Computed values

Within r2SCAN, Cd5Ir6Al [No. 71] is found to have a density of states within about 0.4 eV of the Fermi energy of 0.733 states/eV per atom, a G_VRH of 65.07 GPa, an E_VRH of 174.2 GPa, a ν_VRH of 0.339, a polycrystalline longitudinal sound velocity of 4.216 km s⁻¹ and a transverse acoustic velocity v_T in polycrystalline form of 2.082 km s⁻¹.

Within LDA, Pd6NiBi [No. 123] (under uniaxial strain of +2% in the [001] direction) is found to have a density of states within about 0.2 eV of the Fermi energy of 1.456 states/eV per atom, a spin polarization near the Fermi level of -36.58 %, a largest atomic spin magnetic moment of 0.586 μB, a MAE (positive for easy axis) of -0.040 meV/atom, an E_MCA/V (easy axis positive) of -0.428 MJ/m³ and an orbital moment m_orb of the most strongly magnetic element of 0.075 μB.

TiNbSi4 [No. 22] (under uniaxial strain of -3.6% in the [010] direction) was studied in r2SCAN, where its longest center-to-vertex distance in the Nb coordination polyhedron equals 2.729 angstrom and its average transverse strain equals 0.317 %.

Bi2LaGaO6 [R3] (on the lattice of Bi2LaAlO6) was studied in HSE06, where its calculated E_g^dir equals 4.157 eV and its median optical transition energy E_med equals 8.015 eV.

MgScAl6 [No. 123] (-0.5% (001) biaxial strain) was studied in PBEsol, where its average volume per atom equals 17 Å^3/atom.

Within AK13, K2ScH5 [P4/mmm] (on the lattice of K2AlH5) is found to have a calculated E_g^dir of 3.683 eV.

Within HSE06, MgSc2Fe [No. 123] is found to have a formation enthalpy of 0.0 eV/atom.

tetragonal lutetium lithium fluoride (initial space group I41/a) was studied in r2SCAN (remark: doubtful: it includes the strain energy of another functional's geometry), where its formation enthalpy equals -4.0 eV/atom.

Ti2Zr2O [No. 123] (+1.6% (110) biaxial strain) was studied in WC, where its density of states within about 0.2 eV of the Fermi energy equals 1.101 states/eV per atom.

La4Tl2O [No. 139] was studied in HSE06, where its bulk modulus equals 59 GPa.

MnFe2In3 [No. 123] was studied in PBEsol (remark: not the ground state), where its polycrystalline longitudinal sound velocity equals 4.219 km s⁻¹, its transverse acoustic velocity v_T in polycrystalline form equals 2.166 km s⁻¹ and its θ_D from the mean sound velocity equals 286.3 K.

Within r2SCAN, PdSn4 [No. 68] is found to have a unit cell dimension a of 6.483 angstrom, a lattice parameter b of 11.67 angstrom, a unit cell dimension c of 6.398 angstrom, a ρ of 7.978 g cm⁻³, a ⟨d_NN⟩ of 2.800 angstrom and a minimum first-shell distance around Pd of 2.800 angstrom. In the lab, PdSn4 (Ccce) shows a = 6.442, b = 11.445, c = 6.389 Å (on the paper's own axes).

Within r2SCAN+rVV10+SOC, La3Ni2S6 [I4/mmm] is found to have a density of states within about 0.4 eV of the Fermi energy of 0.462 states/eV per atom.

Mo3Rh4Ir [No. 35] was studied in vdW-DF-cx (remark: doubtful: it includes the strain energy of another functional's geometry), where its formation enthalpy equals -0.1 eV/atom.

Li8Ga [I4/mmm] was studied in HSE06, where its calculated band-gap energy equals 0.0 eV.

Within PBEsol, HfB12 (hafnium dodecaboride) [No. 225] is found to have an average volume per atom of 8 Å^3/atom.

Within PBEsol, Mo3Hf2Ta3C8 [No. 10] is found to have a calculated band-gap energy of 0.0 eV.

Within SevenNet-l3i5 (machine-learned potential), Ba2CdO3 [No. 139] (lattice fixed to that of Sr2CdO3) is found to have an elastic stiffness coefficient c44 of 20.68 GPa and a ν_VRH of 0.365.

La2Pd4In3Si [No. 115] was studied in MS-PBEl, where its average volume per atom equals 22 Å^3/atom.

Within CHGNet 0.3.0 (machine-learned potential), Pb3SnTe4 [No. 12] (-0.5% (001) biaxial strain) is found to have an E(ε) − E(0) of 0.072 meV/atom and a mean in-plane stress σ_∥ (positive = tensile) of -0.097 GPa.

IrSe2 (iridium(IV) selenide) [No. 136] was studied in r2SCAN, where its formation enthalpy equals -0.1 eV/atom.

Zn2SnPbAs2Sb2 [No. 1] was studied in PET-OMAD-S (machine-learned potential), where its transverse acoustic velocity v_T in polycrystalline form equals 1.759 km s⁻¹ and its θ_D from the mean sound velocity equals 192.0 K.

VMoCl6 [R-3] was studied in LDA, where its density of states within about 0.2 eV of the Fermi energy equals 1.289 states/eV per atom, its spin polarization near the Fermi level equals -16.74 % and its largest atomic spin magnetic moment equals 2.077 μB.

MgZn4Se2Te3 [R3m] was studied in r2SCAN, where its harmonic average of the effective mass of holes over crystal directions equals 0.302 m₀.